* zinc blende InP, +0.75% biaxial strain in the (111) plane: PBEsol+D3(BJ) energy relative to the unstrained structure 1.201 meV atom⁻¹, average in-plane stress (σxx + σyy)/2 (tensile > 0) 1.085 GPa
* LiO3Br [R3m]: PBE lowest optical phonon frequency at Γ (imaginary shown as negative) -95.00 cm-1
* TiVB2 [P4/mmm]: PBEsol electrical resistivity at 300 K 7.3 μΩ cm
* TiNi2Zr [Fm-3m], on the lattice of TiNi2Al: LDA D(E) averaged from about 0.2 eV below to about 0.2 eV above EF 1.143 states/eV per atom, ⟨vF⟩ 3.649 10⁵ m/s, maximum site-projected spin moment 0.000 μB
* Sn2Ir3S2 [R-3m]: PBEsol c33 235.0 GPa, c44 57.43 GPa, Hill-averaged Poisson ratio 0.289, longitudinal sound speed in the polycrystalline material 4.363 km/s, speed of sound (shear waves, polycrystal) 2.375 km/s, Debye temperature derived from elastic moduli 302.2 K
* KO [P63/mmc]: PET-OMAD-S (machine-learned potential) (remark: without LO-TO splitting) highest Γ-point phonon frequency 809 cm-1; vs experiment: KO (Cmce): highest zone-centre phonon 762 cm⁻¹ (powder, Raman)
* SnAuLa [P6_3mc]: vdW-DF-C09 (remark: doubtful) D(E) averaged from about 0.2 eV below to about 0.2 eV above EF 0.125 states/eV per atom
* Na [Im-3m]: PBE average volume per atom 37.0 Å^3/atom; vs experiment: volume 37.71 Å³/atom (5 K, diffraction)
* PdHfSi [F-43m]: PBEsol lowest optical phonon frequency at Γ (imaginary shown as negative) 200.1 cm-1, orientationally averaged electronic relative permittivity εr,∞ 17.51, average lattice thermal conductivity at room temperature 41.40 W/(m K), average κL at room temperature (isotopically pure) 42.54 W/(m K), n_avg (long-wavelength limit, mean over directions) 4.184, extraordinary minus ordinary refractive index 0.000
* Pd [Fm-3m], +3.38% shear strain between [110] and [001]: PBE D(E) averaged from about 0.2 eV below to about 0.2 eV above EF 2.068 states/eV per atom, ⟨vF⟩ 2.982 10⁵ m/s, isotropically averaged Drude plasma energy 7.500 eV, ρ × λ (directional average) 4.114 10⁻¹⁶ Ω m²; vs experiment: unstrained Pd (Fm-3m): plasma energy 5.46 eV (Drude fit by eye to infrared optical constants)
* ferroelectric NaNO2, +1.5% shear strain between [010] and [100]: PBEsol G_VRH 11.55 GPa, E_VRH 30.29 GPa, energy relative to the unstrained structure 0.095 meV atom⁻¹, stress in shear 0.159 GPa, Hill-averaged Poisson ratio 0.311
* NaNCO [R3m]: mBJ hole effective mass (harmonic mean over directions) 3.247 m0
* YSeH [P-6m2], +1.6% uniaxial strain along [11-20]: PBEsol cell parameter along the c axis 3.841 angstrom, theoretical density 5.791 g/cm3, average nearest-neighbor distance 2.425 angstrom, minimum first-shell distance around Se 2.899 angstrom, distance from Se to its farthest first-shell neighbor 2.935 angstrom, mean transverse strain ε_trans -0.312 %; vs experiment: unstrained YSeH (P-6m2): c = 3.888 Å
* Heusler AlFe2V: PBEsol longitudinal sound speed in the polycrystalline material 7.880 km/s, speed of sound (shear waves, polycrystal) 4.580 km/s, Debye temperature derived from elastic moduli 676.0 K
* Al2Li3 [R-3m]: PBEsol theoretical density 1.564 g/cm3, average nearest-neighbor distance 2.715 angstrom, unit cell dimension a 4.427 angstrom, cell parameter along the c axis 14.03 angstrom, ⟨d⟩ from the Al site to its 14 NNs 2.917 angstrom; vs experiment: a = 4.508, c = 14.259 Å
* Co2RuTa [P4/mmm]: r2SCAN average volume per atom 12.7 Å^3/atom
* half-Heusler PtHfGe, +2.4% uniaxial strain along [001]: PBEsol incompressibility 160 GPa
* AgCuI2 [P-4m2]: vdW-DF G_VRH 5.71 GPa, E_VRH 15.97 GPa, Hill-averaged Poisson ratio 0.399, longitudinal sound speed in the polycrystalline material 2.611 km/s, speed of sound (shear waves, polycrystal) 1.069 km/s, Debye temperature derived from elastic moduli 109.8 K
* Be2C [Fm-3m], -3% biaxial strain in the (001) plane: HSE06@PBE calculated min. direct gap 4.957 eV
* RhPtNiAl3 [P4mm]: r2SCAN c33 230.6 GPa, c44 114.4 GPa, Hill-averaged Poisson ratio 0.341, longitudinal sound speed in the polycrystalline material 5.614 km/s, speed of sound (shear waves, polycrystal) 2.760 km/s, Debye temperature derived from elastic moduli 391.0 K
* Tl [P63/mmc], at 1 GPa: PBEsol c13 35.22 GPa, c33 69.70 GPa, c44 10.57 GPa, Hill-averaged Poisson ratio 0.423, longitudinal sound speed in the polycrystalline material 2.052 km/s, speed of sound (shear waves, polycrystal) 0.750 km/s; vs experiment: Tl (P63/mmc) at ambient pressure: C13 29 GPa (single crystal, 300 K), C33 52.8 GPa (single crystal, 300 K), Poisson's ratio 0.45 (polycrystal, 295 K), longitudinal speed of sound 1630 m/s, or 1.63 km/s (293 K), transverse speed of sound 480 m/s, or 0.48 km/s; Tl (α-Tl, hcp, P63/mmc) at ambient pressure: C44 7.2 GPa
* CdZnSc2 [Fm-3m]: PBEsol E_f -0.33 eV per atom
* 3C-GaP, at 1.5 GPa: r2SCAN hole effective mass (harmonic mean over directions) 0.229 m0; vs experiment: GaP (F-43m) at ambient pressure: hole mass 0.5 m_e (298 K)
* Nb2Mo3 [R-3m]: PBEsol basal-plane ρλ 7.095 10⁻¹⁶ Ω m², ρ0 × λ (∥ c) 7.387 10⁻¹⁶ Ω m², Hill-averaged Poisson ratio 0.324, longitudinal sound speed in the polycrystalline material 6.143 km/s, speed of sound (shear waves, polycrystal) 3.136 km/s, Debye temperature derived from elastic moduli 414.1 K; vs experiment: Nb0.4Mo0.6 (alloy, bcc, Im-3m): Debye temperature 429.4 K (calorimetric)
* NbTaGe [P3m1]: PBEsol ρ × λ (directional average) 13.58 10⁻¹⁶ Ω m², basal-plane ρλ 13.23 10⁻¹⁶ Ω m², ρ0 × λ (∥ c) 14.35 10⁻¹⁶ Ω m², Hill-averaged Poisson ratio 0.395, longitudinal sound speed in the polycrystalline material 4.507 km/s, speed of sound (shear waves, polycrystal) 1.881 km/s
* SnKP [P6_3mc]: rev-vdW-DF2 (remark: without LO-TO splitting) highest Γ-point phonon frequency 301 cm-1
* GaBP2 [P-4m2], -0.5% biaxial strain in the (001) plane: PBEsol G_VRH 84.45 GPa, E_VRH 205.6 GPa, c11 242.5 GPa, c12 36.77 GPa, c13 74.86 GPa
* hexagonal WC [P-6m2], +2% biaxial strain in the (0001) plane: SevenNet-0 (machine-learned potential) energy relative to the unstrained structure 15.21 meV atom⁻¹, average in-plane stress (σxx + σyy)/2 (tensile > 0) 10.93 GPa
* W2TaMo [P4/mmm]: PBEsol E_f -0.08 eV per atom
* TiMoN2 [R3m]: PBEsol (remark: without LO-TO splitting) highest Γ-point phonon frequency 607 cm-1
* beta-SrCN2, +1.6% biaxial strain in the (0001) plane, other dimensions held: LDA me* 0.55 m0
* delafossite CuAlO2 [R-3m], at 8 GPa: HSEsol calculated min. direct gap 3.862 eV